Calculated properties

At the DFT-PBE level, Mn2 O4 Y1 (C2/c, #15) (+1% biaxial strain in the (001) plane) (remark: not the ground state) shows a lattice constant a of 8.998 Å, a lattice constant b of 8.799 Å, a lattice constant c of 6.352 Å, a ρ of 4.703 g/cc, an average nearest-neighbor distance of 2.030 Å and a minimum first-shell coordination distance d_min of Y of 2.246 Å.

According to PET-MAD-S 1.6 (machine-learned potential), α-trisilicon tetranitride has a cell volume per atom of 10.4 Å3/atom. Experimentally, it has a volume of 10.49 Å³/atom (diffraction).

At the DFT (r2SCAN) level, Ge2SeTe (Cm) (Cm order with 56% unlike pairs) shows a ΔHf of -0.09 eV per atom.

According to DFT-PBE, a free-standing 2D crystal of HgBr2 (mercury dibromide) (remark: without LO-TO splitting) has a top zone-centre optical mode of 156 cm^-1.

According to DFT-PBE, Ge1 Ir2 Pt2 Si3 (Pm, #6) has a density of states within about 0.2 eV of the Fermi energy of 0.153 states/eV per atom.

At the PBE+U level, Au2 Mn1 O3 (Pmmn, #59) shows a maximum local spin moment of 4.620 μ_B.

According to DFT (LDA), ordered InAs0.75P0.25 (P-43m, #215) has a Hill shear modulus of 28.85 GPa, an E_Hill of 74.96 GPa, a stiffness matrix element C11 of 87.26 GPa, a stiffness matrix element C12 of 49.57 GPa, a stiffness matrix element C44 of 38.39 GPa and an isotropic Poisson ratio (VRH) of 0.299.

According to MACE-MPA-0 (machine-learned potential), C8 Ta1 Ti6 W1 (P2/m, #10) (-0.75% uniaxial strain along [010]) has a total energy per atom referenced to zero strain of 0.887 meV atom⁻¹ and a uniaxial stress (+ tensile, − compressive) of -3.692 GPa.

At the PET-OMat-S+D3(BJ) (machine-learned potential) level, ordered GaTe0.25Se0.75 (P3m1, #156) shows a min. optical phonon freq. at Γ (imag. as negative) of 12.46 cm^-1.

According to DFT-PBEsol, Ag6 Bi1 Ga1 (Pmm2, #25) has a cell volume per atom of 18.8 Å3/atom.

According to rev-vdW-DF2, Mo3VTe8 (P-6m2) has a lattice constant a of 3.546 Å, a lattice constant c of 27.83 Å, a ρ of 7.450 g/cc, an average nearest-neighbor distance of 2.723 Å, a minimum first-shell coordination distance d_min of Mo of 2.732 Å and a largest Mo–ligand distance in the first coordination shell of 2.734 Å.

At the DFT (LDA) level, Pb2ZrTiO6 (lead zirconate titanate 50/50) (P4/mmm, #123) (at 3 GPa) shows a theoretical bandgap of 1.55 eV.

At the PBEsol+U level, 2H-CuGaO2 (P63/mmc) shows a cell volume per atom of 10.9 Å3/atom. Experimentally, CuGaO2 (R-3m) has a volume of 11.32 Å³/atom (diffraction).

According to PET-OMat-S (machine-learned potential), As1 Cu3 Se4 (I-42m, #121) (+1.5% uniaxial strain along [001], other dimensions held) has a total energy per atom referenced to zero strain of 1.258 meV atom⁻¹ and a uniaxial stress (+ tensile, − compressive) of 1.198 GPa.

At the DFT-PBEsol level, Al2 Ga1 In1 O6 (P-3m1, #164) (remark: doubtful: it includes the strain energy of another functional's geometry) shows a ΔHf of -2.48 eV per atom.

At the DFT-PBE level, Mg2 O8 Ti3 (P63mc, #186) (on the lattice of Mg2Zr3O8) shows a me* of 3.19 m_0.